DFT results

Q: What does LAK give for a β-mercury sulfide(110) slab (F-43m, No. 216) (10.4 Å slab)?
A: The E_vac − E_VBM is 5.85 eV.
In experiments on HgS (phase not stated), the ionisation energy is 5.9 eV (photoelectric threshold).

Task: estimate the DFT (r2SCAN) result for a zinc-blende Sn₀.₅Ge₀.₅(110) slab (H-terminated 10.8 Å slab).
Answer: E_vac − E_VBM 4.55 eV

Q: What does r²SCAN+rVV10 give for a sheet of Sn2SeS3 (P-3m1) (3 layers)?
A: The E_vac − E_VBM is 6.74 eV.

Q: What does HSE06@PBE give for an orthorhombic In₂AlN₃(010) slab (Imm2, No. 44) (15.2 Å slab)?
A: The E_vac − E_VBM is 5.90 eV.

Q: What does DFT (PBEsol) give for a two-dimensional (2D) nanosheet of ordered MgBr₀.₅Cl₁.₅?
A: The E_vac − E_VBM is 6.60 eV.

Q: What does DFT (LDA) give for a sheet of InGaSSe (R3m) (4 layers) (remark: doubtful)?
A: The E_vac − E_VBM is 6.26 eV.

Q: What does DFT (PBEsol) give for the (110) face of thortveitite (scandium disilicate) (C2/m, No. 12) (10.2 Å slab)?
A: The E_vac − E_VBM is 7.26 eV.

Task: estimate the r²SCAN+rVV10 result for a two-dimensional (2D) nanosheet of monoclinic Ga₃SeS₂ (C2/m, No. 12) (layer count 1).
Answer: E_vac − E_VBM 6.28 eV

Q: What does PBE+D3 give for a two-dimensional (2D) nanosheet of antimony(III) telluride?
A: The E_vac − E_VBM is 4.98 eV.

Q: What does DFT (PBE) give for a trigonal indium(III) oxide(0001) slab (P3₁21, No. 152) (4.9 Å slab)?
A: The E_vac − E_VBM is 6.69 eV.
Measurements on In2O3 (Ia-3) find an ionisation energy of 8.15 eV.

Q: What does DFT (LDA) give for a two-dimensional (2D) nanosheet of boron nitride?
A: The E_vac − E_VBM is 6.09 eV.

Q: What does DFT (LDA) give for a film, in (010) orientation, of BaSnS₂ (around 12 angstroms thick, outermost barium swapped out for lead)?
A: The E_vac − E_VBM is 5.19 eV.

Task: estimate the rev-vdW-DF2 result for a two-dimensional (2D) nanosheet of 3R-tungsten disulfide (R3m, No. 160) (layer count 1).
Answer: E_vac − E_VBM 5.91 eV
When WS2 (R3m) is measured, the ionisation energy is 5.74 eV (film, 1 layer).

Task: estimate the DFT (PBE) result for a rhombohedral Sr₂OS(11-20) slab (R-3m, No. 166) (5.9 Å slab).
Answer: E_vac − E_VBM 3.33 eV

Task: estimate the LAK result for a two-dimensional (2D) nanosheet of tin dioxide.
Answer: E_vac − E_VBM 8.67 eV

Task: estimate the DFT (PBEsol) result for a monoclinic hafnia(001) slab (10.5 Å slab) (remark: doubtful: the cells may differ in a second way, such as a distortion that only some of them made, so their differences needn't come from the stated change).
Answer: E_vac − E_VBM 7.22 eV